Task: estimate the PBEsol result for zinc gallium selenide (Zn$_{3}$Ga$_{2}$Se$_{6}$) [R3] (biaxial ε$_{∥}$ = -2%, (10$\bar{1}$0) plane).
Answer: directionally averaged hole effective mass (harmonic mean) 0.704 mₑ, strain energy per atom 5.786 meV per atom and average in-plane normal stress (+ tensile, − compressive) -1.883 GPa

Task: estimate the rev-vdW-DF2 result for lithium gold iodide (Li$_{3}$AuI$_{4}$) [Amm2] (remark: doubtful: it includes the strain energy of another functional's geometry).
Answer: ΔH$_{f}$ -1.1 eV per atom

Q: What does PBEsol give for Ga4B3N7 [R3]?
A: The directionally averaged hole effective mass (harmonic mean) is 0.573 mₑ.

Task: estimate the r2SCAN result for ordered Hf$_{0.5}$Zr$_{0.5}$O$_{2}$ [P$\bar{4}$m2] (biaxial ε$_{∥}$ = +2.4%, (001) plane) (remark: doubtful).
Answer: directionally averaged hole effective mass (harmonic mean) 1.373 mₑ

Task: estimate the PBEsol result for Na2UF6 [Immm] (remark: doubtful).
Answer: maximum site-projected spin moment 1.646 μ_B

Task: estimate the SOGGA result for the Nd-Mg-La compound NdMg$_{2}$La [Fm$\bar{3}$m] (remark: not the ground state).
Answer: total magnetic moment per atom 1.0 μ_B/atom

Q: What does r2SCAN give for tantalum nickel silicide (TaNiSi$_{2}$) [Cmcm] (at the lattice parameters of ZrNiSi$_{2}$)?
A: The nearest-neighbor distance averaged over all atoms is 2.320 Å and the mean Ta-site bond distance (CN = 14) is 2.974 Å.

Task: estimate the r2SCAN+D3(BJ) result for C$_{8}$H$_{8}$OSe$_{2}$ [P$\bar{1}$].
Answer: directionally averaged hole effective mass (harmonic mean) 2.232 mₑ

Task: estimate the DD-r2SCANH result for InAl5As4P2 [P3m1].
Answer: computed minimum direct band gap 2.653 eV and 50th-percentile optical transition energy 5.410 eV

Task: estimate the MN15 result for α-lead(II) oxide [P4/nmm] (uniaxial [100] strain of -1%).
Answer: computed minimum direct band gap 4.939 eV
In the lab, unstrained PbO (P4/nmm) shows a smallest direct gap of 2.84 eV (300 K, optical absorption).

Q: What does SevenNet-l3i5 (machine-learned potential) give for the La-Co-Bi compound La$_{4}$CoBi$_{2}$ [Cmmm] (remark: doubtful: it relaxed to a cell whose proportions differ from the given one's by over 8%)?
A: The lowest zone-center optical phonon frequency (negative if imaginary) is 40.75 cm^-1.

Q: What does SOGGA11 give for the V-Co-Pt compound V$_{2}$Co$_{3}$Pt [C2]?
A: The total magnetic moment per atom is 0.3 μ_B/atom.

Q: What does LDA give for the Y-Ni-Zn-Al compound Y$_{3}$NiZn$_{2}$Al$_{3}$ [P$\bar{6}$2m] (uniaxial [0001] strain of +1%)?
A: The electronic density of states near the Fermi level (within about 0.2 eV) is 0.726 states/eV per atom.

Task: estimate the SevenNet-l3i5 (machine-learned potential) result for InAl$_{4}$P$_{4}$N [Imm2] (remark: without LO-TO splitting).
Answer: ω$_{max}$(Γ) 455 cm^-1

Task: estimate the OFR2 result for manganese iridium rhodium selenide (Mn$_{3}$IrRhSe$_{8}$) [Cm] (external pressure of 2 GPa) (remark: not the ground state).
Answer: electronic density of states near the Fermi level (within about 0.4 eV) 0.476 states/eV per atom, spin polarization ratio near the Fermi energy 19.54 % and maximum site-projected spin moment 3.898 μ_B

Q: What does r2SCAN give for zinc nitride (ZnN$_{6}$) [C2]?
A: The directionally averaged hole effective mass (harmonic mean) is 1.701 mₑ.

Q: What does HSE06 give for ZnAl2O4 spinel [Fd-3m] (-0.5% uniaxial strain along [110])?
A: The computed minimum direct band gap is 5.952 eV, the directionally averaged hole effective mass (harmonic mean) is 0.928 mₑ, the strain energy per atom is 0.266 meV per atom and the uniaxial tensile stress (negative in compression) is -1.528 GPa.

Q: What does HSE06 give for BiSF [P4/nmm] (at the lattice parameters of YSF)?
A: The C33 is 239.8 GPa, the C44 is 42.08 GPa, the Hill-averaged Poisson ratio is 0.335, the polycrystalline longitudinal elastic wave velocity v$_{l}$ is 5.114 km/s, the speed of sound (shear waves, polycrystal) is 2.547 km/s and the Debye temperature derived from elastic moduli is 336.6 K.

Task: estimate the r2SCAN result for SbAlO$_{3}$ [Cm] (at the lattice parameters of SbGaO$_{3}$).
Answer: strong-absorption onset (α = 10 μm⁻¹) 4.135 eV, R(589 nm) 13.40 %, RI at 589 nm 2.155, imaginary refractive index (589 nm) 0.000, RI at 193 nm 2.152 and imaginary refractive index (193 nm) 1.233

Q: What does HSE06 give for Mn2SeTe [P3m1] (remark: not the ground state)?
A: The bulk modulus K is 45 GPa.

Task: estimate the HSE06 result for the Ag-Sn compound Ag$_{3}$Sn [Imm2] (remark: doubtful: it includes the strain energy of another functional's geometry).
Answer: relative energy vs. the Pmmn polymorph 56.63 meV per atom

Q: What does HSE06 give for P2-NaCoO2 [P63/mmc] (+4.5% shear strain between [1-100] and [0001])?
A: The strain energy per atom is 3.684 meV per atom and the τ is 2.746 GPa.

Task: estimate the r2SCAN result for VPd5Te [P4/mmm] (+1.5% uniaxial strain along [001], other dimensions held).
Answer: electronic density of states near the Fermi level (within about 0.4 eV) 0.728 states/eV per atom and maximum site-projected spin moment 1.893 μ_B

Task: estimate the PBEsol result for barium platinum nickel oxide (Ba$_{2}$PtNiO$_{6}$) [Fm$\bar{3}$m].
Answer: volume 13 Å³/atom